Simulation summary

## Ti6CoS2 (P-62m, no. 189), shear strain of +5.4% between the [0001] and [1-100] directions
GGA-PBEsol results
mean density of states in a window of roughly ±0.2 eV centred on E_F: 0.688 states/eV per atom
strain energy per atom: 12.69 meV per atom
shear component of the stress tensor: 5.356 GPa

## alpha-niobium(IV) oxide (I4_1/a, no. 88), +1% (001) biaxial strain
MACE-MPA-0 (machine-learned potential) results
softest optical mode frequency at q = 0 (negative if unstable): 67.23 cm-1

## Mo3WTe8 (Imm2, no. 44), +1.5% (010) biaxial strain, out-of-plane dimension fixed
r²SCANh results
theoretical direct band gap: 1.325 eV

## Co2In (P6_3/mmc, no. 194)
GGA-PBEsol results
heat of formation: 0.31 eV atom⁻¹

## CdZr3N (Cmcm, no. 63)
MACE-MPA-0 (machine-learned potential) results
atomic volume: 18.4 Å^3/atom

## Ti3Si5Ge (C2, no. 5), under uniaxial strain of -2.25% in the [100] direction, other dimensions fixed
r²SCAN results
average nearest-neighbor distance: 2.558 angstrom
minimum distance from Si to its nearest neighbors: 2.534 angstrom
longest Si–neighbour distance in the first coordination sphere: 2.806 angstrom

## CrMo3 (Fm-3m, no. 225), external pressure of 5 GPa
r²SCAN results
mean density of states in a window of roughly ±0.2 eV centred on E_F: 0.500 states/eV per atom
G_VRH: 132.4 GPa
Hill-averaged Young's modulus: 344.6 GPa
elastic constant C11: 524.4 GPa
elastic constant C12: 170.7 GPa
elastic constant C44: 109.0 GPa

## NaCrTe2 (P-3m1, no. 164)
r²SCAN results
net magnetic moment μ: 0.75 μB per atom
lab value: saturation moment per atom = 0.65 μB (single crystal, in a saturating field, 2 K, SQUID magnetometry)

## elemental silicon (Si) (P4_2/mnm, no. 136)
mBJ results
strong-absorption onset (α = 10 μm⁻¹): 2.673 eV
R(589 nm): 30.73 %
refractive index n (λ = 589 nm): 3.488
optical constant k at λ = 589 nm: 0.003
refractive index n (λ = 193 nm): 1.326
optical constant k at λ = 193 nm: 2.784
lab value: Si (Fd-3m): refractive index = 3.42 (at 4000 nm)

## Mn4PdAl5 (P4/mmm, no. 123)
PET-OMat-S (machine-learned potential) results
atomic volume: 13.5 Å^3/atom

## NbMoPtNi (Pmmm, no. 47)
WC results
remark: doubtful: it includes the strain energy of another functional's geometry
heat of formation: -0.32 eV atom⁻¹

## Pb3SnTi2O9 (Pm)
GGA-PBEsol results
remark: doubtful
electron effective mass m*: 3.22 m_0

## Cd3SbI3 (Pm-3m)
LDA results
atomic volume: 29.9 Å^3/atom

## Ga3Al2N2As3 (Cm, no. 8)
r²SCAN results
cell length a: 19.07 angstrom
b: 3.652 angstrom
c: 5.134 angstrom
density ρ: 4.971 g cm⁻³
average nearest-neighbor distance: 2.106 angstrom
conventional unit-cell parameter β: 105.4 degrees

## Si6CSn4Ge (P1, no. 1), -0.5% (010) biaxial strain
GGA-PBEsol results
mean density of states in a window of roughly ±0.4 eV centred on E_F: 0.111 states/eV per atom
strain energy per atom: 0.599 meV per atom
mean in-plane stress σ_∥ (positive = tensile): -0.837 GPa

## Hf2Mn (I4/mmm)
LAK results
theoretical band gap: 0.00 eV

## SrAsP (Pna21)
LDA results
theoretical band gap: 0.97 eV

## In7PN4Sb2 (R3m, no. 160)
SevenNet-l3i5 (machine-learned potential) results
heat of formation: 0.17 eV atom⁻¹

## HfVO4 (P4/nmm, no. 129)
HSE results
maximum local spin moment: 1.090 μ_B

## Ti3Co4Pt (R-3m, no. 166)
GGA-PBEsol results
heat of formation: -0.48 eV atom⁻¹

## MnV5Cr2 (I4/mmm, no. 139)
r²SCAN results
theoretical band gap: 0.00 eV

## Sc2MnAgC (P4/mmm, no. 123)
LDA results
remark: not the ground state; doubtful
incompressibility: 148 GPa

## ZrTiTe4 (P2/m, no. 10), uniaxial strain ∥ [001]: +2%
v2-sregTM results
mean density of states in a window of roughly ±0.2 eV centred on E_F: 0.339 states/eV per atom

## Nb4CrCuB4 (P4/m, no. 83)
HSE results
heat of formation: -0.60 eV atom⁻¹